Computed values

CdGeP₂ chalcopyrite by r2SCANh -> volume 22.3 Å³ per atom [experiment: volume 22.15 Å³/atom (diffraction)]
CrVO4-type VInO₄ by r2SCAN, at 300 K with vibrations -> volume 13.7 Å³ per atom [experiment: volume 13.53 Å³/atom (diffraction)]
Ti₂Sm₂O₅S₂ [#139] by GGA-PBEsol -> volume 15.0 Å³ per atom [experiment: volume 15.22 Å³/atom (diffraction)]
L21 SnVFe₂ by B3LYP -> volume 14.6 Å³ per atom [experiment: volume 13.23 Å³/atom (diffraction)]
LiCu3TiS4 [P-43m] by r2SCAN0 -> volume 18.5 Å³ per atom
β-AlLi [#227] by GGA-PBE -> volume 16.1 Å³ per atom
Ta₄Na₂O₁₁ [#167] by GGA-PBE -> volume 12.3 Å³ per atom [experiment: volume 11.99 Å³/atom (diffraction)]
WOCl4 [I4] by HSEsol -> volume 25.9 Å³ per atom [experiment: volume 23.94 Å³/atom (diffraction)]
MgS [#216] by optB88-vdW -> volume 22.8 Å³ per atom [experiment: MgS (Fm-3m): volume 17.61 Å³/atom (diffraction)]
rock-salt PbTe [Fm-3m] by PBEsol, at 300 K with vibrations, on the crystal relaxed again in that -> volume 34.0 Å³ per atom [experiment: volume 33.61 Å³/atom (298 K, diffraction)]
wurtzite CdS by MACE-MPA-0 (a learned potential that was trained on PBE), at its own relaxed structure and not DFT's -> volume 26.3 Å³ per atom [experiment: volume 25.12 Å³/atom (diffraction)]
Cs2SnP2Se6 [P21/c] by HSEsol -> volume 33.0 Å³ per atom [experiment: volume 32.97 Å³/atom (293 K, diffraction)]
Al₂Fe₃Si₃O₁₂ [#230] by optB88-vdW -> volume 9.8 Å³ per atom [experiment: volume 9.57 Å³/atom (293 K, diffraction)]
AlB2-type CrB₂ by r2SCANh -> volume 7.9 Å³ per atom [experiment: volume 7.82 Å³/atom (diffraction)]
orthorhombic Ba2SiO4 [Pnma] by MACE-MPA-0 (a learned potential that was trained on PBE), at its own relaxed structure and not DFT's -> volume 16.7 Å³ per atom [experiment: volume 15.84 Å³/atom (diffraction)]
HgIn2S4 [Fd-3m] by DFT-LDA -> volume 22.3 Å³ per atom [experiment: volume 22.57 Å³/atom (diffraction)]